Calculated properties

TiMnCoGe (space group F-43m), neutral antisite manganese on the germanium sublattice (Mn_Ge), supercell size: 32 atoms
functional: DFT (r2SCAN)
remark: doubtful
net spin moment of the cell: 3.001 μB
largest spin moment on one atom: 3.117 μB

Sr4SnP(101) surface (space group P4/mmm), film thickness 17.4 Å
functional: DFT-PBEsol
work function: 2.04 eV

AgIn5S4Se4 (space group P-42m), substitutional zirconium on the indium site (Zr_In) (next to 2 S and 2 Se), site fraction 1/10
functional: AM05
remark: doubtful: it includes the strain energy of another functional's geometry
substitution energy: -1.00 eV

ZrTi2V2N5(110) surface (space group I4/mmm), film thickness 6.4 Å
functional: hybrid DFT (HSE06)
density of states within about 0.2 eV of the Fermi level: 0.144 states/eV per atom
largest spin moment on one atom: 1.778 μB

Ca6MgGa (space group I4/mmm)
functional: DFT-PBEsol
density of states within about 0.4 eV of the Fermi level: 0.886 states/eV per atom

NiAg2CuO4 (space group P2/m), neutral native copper interstitial (Cu_i), supercell size: 32 atoms
functional: WC
density of states within about 0.4 eV of the Fermi level: 0.579 states/eV per atom
spin polarisation near the Fermi level: 8.99 %
net spin moment of the cell: 1.627 μB
largest spin moment on one atom: 0.254 μB

TiNbMo(11-20) surface (space group P3m1), film thickness 6.7 Å
functional: DFT-PBEsol
work function: 4.63 eV

Li4SeO5 (space group C2/c), substitutional niobium on the selenium site (Nb_Se), site fraction 1/4
functional: mBEEF
net spin moment of the cell: 1 μB
largest spin moment on one atom: 0.124 μB

ZrPbO4 (space group C2/c)
functional: HISS
theoretical widest gap near the Fermi level: 4.199 eV
theoretical gap between filled and empty levels: 4.199 eV

AgCd2GaSe4(010) surface (space group Cm), film thickness 10.4 Å
functional: r²SCAN+D4
ionization potential: 5.62 eV

rutile TiO2 (space group P42/mnm), (110) surface, 13.0 Å film
functional: Buckingham (force field)
surface energy: 1.77 J/m²
experimental value: TiO2 (rutile, P42/mnm): mean surface energy = 2.2 J/m² (anhydrous surface)

ZrTiPd2, film, in (110) orientation,, ca. 13 Å thick, in the ordered crystal's own setting, outermost Pd sites occupied by Pt
functional: HISS
theoretical band gap: 0.00 eV

Rb2CdSnTe4 (space group I-42m)
functional: DFT (LDA)
mean electron mass: 0.34 electron masses

UCu2Si2 (space group I4/mmm)
functional: PBEsol+SOC
net moment: 0.40 μB per atom
experimental value: saturation moment per atom = 0.31 μB (single crystal, 4.2 K, magnetisation)

Pt2S3Se (space group P21/m), sheet, 2 layers
functional: sX-LDA
theoretical band gap: 1.00 eV

Cs2Au2SnS4 (space group Fddd), neutral Au vacancy, 36-atom cell
functional: PBE0
net spin moment of the cell: 1 μB
largest spin moment on one atom: 0.326 μB

Ni4Si (space group I4/m), substitutional zinc on the nickel site (Zn_Ni), Zn doping level: 4.17%
functional: hybrid DFT (HSE06)
density of states within about 0.4 eV of the Fermi level: 0.560 states/eV per atom

InGaTe3 (space group P21/c), (010) surface, 8.1 Å film
functional: hybrid DFT (HSE06)
theoretical band gap: 1.78 eV

Fe2Ir3Zn (space group P4/mmm), (110) surface, 3.8 Å film
functional: hybrid DFT (HSE06)
theoretical band gap: 0.00 eV

SiGe (space group Pmm2)
functional: DFT (r2SCAN)
lattice constant a: 3.925 Å
lattice constant b: 15.70 Å
lattice constant c: 5.546 Å

Sr2LaMg3Pd6Hg3 (space group F222)
functional: hybrid DFT (HSE06)
density of states within about 0.4 eV of the Fermi level: 0.354 states/eV per atom

Ti2PtCuAl2 (space group P-6m2), (11-20) surface, 4.3 Å film
functional: DFT (r2SCAN)
density of states within about 0.2 eV of the Fermi level: 1.315 states/eV per atom

LaScBi2O6 (space group R3), substitutional cadmium on the bismuth site (Cd_Bi) (site 2 of 2), site fraction 1/6
functional: DFT-PBEsol
net spin moment of the cell: 1 μB
largest spin moment on one atom: 0.176 μB

Tl2RuCl2Br4 (space group C2/m), (110) surface, 5.7 Å film
functional: DFT (r2SCAN)
electron affinity: 5.91 eV

luzonite Cu3AsS4, substitutional platinum on the arsenic site (Pt_As), site fraction 1/4
functional: GAM
density of states within about 0.4 eV of the Fermi level: 0.302 states/eV per atom

Zr2NiGe2 (space group C2/m)
functional: HISS
density of states within about 0.4 eV of the Fermi level: 0.342 states/eV per atom

NiPtBi2O8 (space group P2/m), substitutional zirconium on the bismuth site (Zr_Bi), site fraction 1/4
functional: DFT (r2SCAN)
lattice constant a: 4.639 Å
lattice constant b: 6.574 Å
lattice constant c: 4.673 Å
mean distance from the doped site to its 6 nearest neighbours: 2.097 Å
change in volume per atom: -1.698 %

K2VBr6(111) surface (space group Fm-3m), film thickness 11.7 Å
functional: hybrid DFT (HSE06)
ionization potential: 6.86 eV

LaCu4Ga6 (space group P-6m2), neutral Cu vacancy (9-fold site), 33-atom cell, from the pure elements
functional: BEEF-vdW
remark: doubtful: it includes the strain energy of another functional's geometry
defect formation energy: 0.05 eV

A15 W, iridium substitutional (Ir_W) (12-fold site), site fraction 1/32
functional: DFT (LDA)
density of states within about 0.4 eV of the Fermi level: 0.515 states/eV per atom

Sc5HfN6(010) surface (space group C2/m), film thickness 4.7 Å
functional: DFT-PBEsol
theoretical band gap: 0.00 eV

WMo3Se4Te4 (space group Pmm2), neutral Se vacancy (next to 3 Mo), 24-atom cell
functional: TASK
theoretical widest gap near the Fermi level: 0.234 eV
theoretical gap between filled and empty levels: 0.234 eV